TiNi2 (Cmcm) (-1% uniaxial strain along [010]) was studied in hybrid DFT (HSE06) (remark: doubtful; without LO-TO splitting), where its top zone-centre optical mode equals 303 1/cm.
LiFeF6 (R-3) (+3.6% shear strain between [0001] and [11-20]) was studied in MS-PBEl, where its maximum site-projected spin moment equals 2.307 μB.
Within PBEsol+DMFT, tetragonal cobalt digermanide (CoGe2) (I4/mcm, tetragonal) is found to have a max. long-lived d moment (PM state) of 0.120 μB, a highest instantaneous on-site magnetic moment of the d electrons of 1.378 μB and a quasiparticle mass enhancement 1/Z of 1.246.
Within r²SCAN+D3(BJ), Sb3AlSe2S2Te2 (Cm) (remark: without LO-TO splitting) is found to have a top zone-centre optical mode of 357 1/cm.
Within PET-MAD-S 1.6 (machine-learned potential), Ca3Li2Al (P4/mmm) is found to have an E_form of -0.08 eV/atom.
monoclinic SnSiC2 (Cm, monoclinic) was studied in DFT (r2SCAN), where its atomic volume equals 13.4 Å^3/atom.
Within DFT (r2SCAN), zincblende calcium telluride (pressure: 1.5 GPa) is found to have an atomic volume of 42.2 Å^3/atom. As measured, CaTe (Fm-3m) at ambient pressure has a volume of 31.93 Å³/atom (diffraction).
Within HSE12, trigonal HfZrPtS6 (P3m1, trigonal) is found to have a calculated VBM–CBM gap of 1.59 eV.
Within MS-B86bl, BaSr2ZrAl2O9 (P-3m1) is found to have a D(E) averaged from about 0.4 eV below to about 0.4 eV above EF of 0.615 states/eV per atom and a mixing enthalpy with respect to P-3m1 Sr3ZrAl2O9 and P-3m1 Ba3ZrAl2O9 of 6.887 meV/atom.
CoSi (Pnma) (-1.2% biaxial strain in the (001) plane) was studied in DFT (r2SCAN), where its D(E) averaged from about 0.2 eV below to about 0.2 eV above EF equals 0.449 states/eV per atom, its total energy per atom referenced to zero strain equals 3.722 meV/atom and its average in-plane stress (tensile positive) equals -4.613 GPa.
Within DFT (r2SCAN), tetragonal Ta2Rh2In (I4/mmm, tetragonal) is found to have a calculated VBM–CBM gap of 0.00 eV.
chalcopyrite cadmium germanium arsenide was studied in r²SCAN+SOC (remark: doubtful: the gap is so narrow that the bands may be crossed or inverted), where its calculated VBM–CBM gap equals 0.06 eV. When CdGeAs2 (I-42d) is measured, the band gap is 0.55 eV (chalcopyrite).
Within evGW0@r²SCAN, rhombohedral MgZnSe2 (R3m, rhombohedral) is found to have a calculated Eg^dir of 3.344 eV.
Mg4SSeTe2 (Amm2) was studied in hybrid DFT (HSE06), where its E_form equals -1.23 eV/atom.
tetragonal Ag4S3 (I4_1/amd, tetragonal) was studied in DFT (PBEsol), where its D(E) averaged from about 0.4 eV below to about 0.4 eV above EF equals 0.385 states/eV per atom, its elastic constant C11 equals 63.58 GPa, its elastic constant C12 equals 39.64 GPa, its elastic constant C13 equals 64.22 GPa, its elastic constant C33 equals 120.0 GPa and its elastic constant C44 equals -3.56 GPa.
monoclinic KTl3F4 (Pm, monoclinic) was studied in hybrid DFT (HSE06), where its calculated VBM–CBM gap equals 3.89 eV.
Within DFT (PBEsol), cubic Lu2Zr2S7 (Fd-3m, cubic) (remark: doubtful: the gap is so narrow that the bands may be inverted) is found to have a conduction-band effective mass of 0.26 m_0.
Within DFT (r2SCAN), tetragonal Pb2FeO2F2 (I4/mmm, tetragonal) is found to have a D(E) averaged from about 0.2 eV below to about 0.2 eV above EF of 0.092 states/eV per atom, a DOS spin polarization near EF of -47.27 % and a maximum site-projected spin moment of 3.460 μB.
Within PBEsol+DMFT, tetragonal CaRhCoP2 (I-4m2, tetragonal) is found to have a max. long-lived d moment (PM state) of 0.454 μB, a highest instantaneous on-site magnetic moment of the d electrons of 1.428 μB and a quasiparticle mass enhancement 1/Z of 1.598.
Within DFT (r2SCAN), trigonal HfTi2ZrN4 (P3m1, trigonal) (at the lattice parameters of HfTi2MoN4) is found to have an electrical resistivity at 300 K of 22.9 micro-ohm cm.
Within vdW-DF3-opt1, orthorhombic K2PtS2 (Cmc2_1, orthorhombic) (pressure: 4 GPa) is found to have an atomic volume of 22.1 Å^3/atom. In the lab, K2PtS2 (Immm) at ambient pressure shows a volume of 23.82 Å³/atom (diffraction).
Within DFT (r2SCAN), tetragonal Sc3Zn2Sn (P4/mmm, tetragonal) is found to have an e-ph resistivity at 300 K (I ∥ ab) of 26.39 micro-ohm cm, a phonon-limited resistivity along the c axis at 300 K of 68.06 micro-ohm cm, an electron-phonon coupling strength λ of 0.170 and an electronic mean free path ℓ at 300 K of 7.531 nm.
orthorhombic indium monoselenide (InSe) (Pnnm, orthorhombic) was studied in DFT (r2SCAN), where its calculated VBM–CBM gap equals 1.25 eV. When InSe (R3m) is measured, the band gap is 1.26 eV (300 K, Photoluminescence).
Within MACE-MPA-0 (machine-learned potential), rhombohedral Li2TlAsI6 (R-3, rhombohedral) is found to have an atomic volume of 39.6 Å^3/atom.
beta-molybdenum disilicide (P6_222, hexagonal) ((10-10) plane strained biaxially by +2.4%) was studied in DFT (PBEsol), where its lowest optical phonon frequency at Γ (imaginary shown as negative) equals 188.4 1/cm.
Within hybrid DFT (HSE06), monoclinic Ca2N2F (C2/c, monoclinic) ((001) plane strained biaxially by -1%) is found to have a calculated VBM–CBM gap of 0.00 eV.
Within r²SCAN+SOC, orthorhombic HfTa2W3 (Cmm2, orthorhombic) is found to have an atomic volume of 17.4 Å^3/atom.
Within MEAM (force field), rhombohedral manganese (Mn) (R-3m, rhombohedral) ((0001) plane strained biaxially by +1%) is found to have an atomic volume of 12.6 Å^3/atom. As measured, unstrained Mn (I-43m) has a volume of 12.21 Å³/atom (298 K, diffraction).
Al2Cu3Ge (R-3m) was studied in SG4, where its atomic volume equals 13.7 Å^3/atom.
Within DFT (r2SCAN), cubic SrPbFeNbO6 (F-43m, cubic) (remark: not the ground state) is found to have an E_form of -2.40 eV/atom.
Within DFT (LDA), tetragonal FeAlGe (P4/nmm, tetragonal) (remark: without LO-TO splitting) is found to have a top zone-centre optical mode of 366 1/cm.
Within DFT (PBEsol), tetragonal BaSr2Ti3O9 (P4/mmm, tetragonal) is found to have a lowest optical phonon frequency at Γ (imaginary shown as negative) of -122.9 1/cm.